Formula	Space group	System	Method	Remark	Result	experimental value
ReTe2	P63/mmc, No. 194	-	rVV10	-	energy of formation 0.26 eV/atom	-
Sb2RuFeO6	Pmm2, No. 25	-	DFT (PBE)	doubtful	density of states within about 0.2 eV of the Fermi level 0.399 states/eV per atom; spin polarisation near the Fermi level -32.45 %; largest spin moment on one atom 3.478 μB	-
Ge2N2O	Cmc21	-	HSE06@PBE	-	computed smallest direct gap 4.262 eV	-
WMoS4	-	sheet, -1% biaxial strain in its plane	r2SCAN meta-GGA	-	mean electron mass 0.41 m_e	-
ordered Ga0.25Al0.75P0.75As0.25	R3m, No. 160	+3% uniaxial strain along [0001]	GFN1-xTB (tight binding)	-	volume 22.1 Å³/atom	-
MoAsF	R3m	+1.5% uniaxial strain along [1-100]	GW (G₀W₀@PBE)	-	computed band gap 1.49 eV	-
HfSSe	P3m1, No. 156	-0.5% biaxial strain in the (0001) plane	PBE+D3(BJ)	-	strain normal to the (0001) plane 0.192 %	-
Lu2Pd2Pb	P4/mbm, No. 127	-	LDA (VWN)	-	density of states within about 0.2 eV of the Fermi level 0.539 states/eV per atom	-
Nb2VN3	C2/m	+1% biaxial strain in the (001) plane	r2SCAN meta-GGA	-	lattice constant a 12.14 Å; lattice constant b 2.947 Å; lattice constant c 7.368 Å; density 7.619 g/cm³; mean distance to the nearest neighbour 2.127 Å; shortest distance from Nb to its first shell of neighbours 2.095 Å	-
ordered Ba0.5Ca0.5TiO3	Amm2, No. 38	-1.5% biaxial strain in the (001) plane	r2SCAN meta-GGA	doubtful	hole mass (harmonic mean over directions) 1.296 m_e	-
LiIr	P-6m2	-	DFT (PBEsol)	-	volume 13.2 Å³/atom	volume 13.36 Å³/atom (diffraction)
ordered Ba0.5Sr0.5O	Imma, No. 74	C2/m order	DFT-LDA	-	energy of formation -2.92 eV/atom	-
Ga3PAs2	P63mc, No. 186	-	DFT (PBEsol)	-	volume 21.8 Å³/atom	-
CuSn2GeO4	Cm, No. 8	-	DFT (PBEsol)	-	density of states within about 0.2 eV of the Fermi level 0.490 states/eV per atom; largest spin moment on one atom 0.000 μB	-
Sc2Al3B3N8	Pm, No. 6	-	PET-OMat-S+D3(BJ) (machine-learned potential)	-	energy of formation -1.19 eV/atom	-
ordered ZrS1.75Se0.25	Pm, No. 6	-	HSEsol	-	computed band gap 1.35 eV	-
matlockite (PbFCl)	P4/nmm	-4.5% uniaxial strain along [001], other dimensions held	DFT (PBEsol)	-	mean distance to the nearest neighbour 2.665 Å; shortest distance from Pb to its first shell of neighbours 2.497 Å; longest distance from Pb to its first shell of neighbours 2.497 Å	-
CrP	P63/mmc	-	DFT (PBEsol)	-	net moment 0.57 μB/atom	-
BiVSe4	P-6m2, No. 187	-	PBE+D3(BJ)	-	energy of formation -0.24 eV/atom	-
Ba2RuTaO6	P4/mmm, No. 123	+2.4% biaxial strain in the (001) plane	DFT (PBEsol)	-	density of states within about 0.2 eV of the Fermi level 0.301 states/eV per atom; spin polarisation near the Fermi level -38.27 %; largest spin moment on one atom 0.876 μB; energy relative to the unstrained cell 17.38 meV/atom; mean in-plane stress, positive in tension 8.618 GPa	-
ordered Ge0.25Si0.75O2	C2, No. 5	-1% uniaxial strain along [001]	B3LYP	-	computed band gap 6.94 eV	-
ZrSi5C5Sn	P3m1, No. 156	-	PET-OMat-S (machine-learned potential)	-	energy of formation 0.12 eV/atom	-
TiMo2SnS8	C2/m, No. 12	-0.8% biaxial strain in the (001) plane	r2SCAN meta-GGA	-	longest distance from S to its first shell of neighbours 2.612 Å; strain normal to the (001) plane 0.392 %	-
HfTaTi2Si4	Pmm2, No. 25	-	MACE-MPA-0 (machine-learned potential)	-	volume 15.6 Å³/atom	-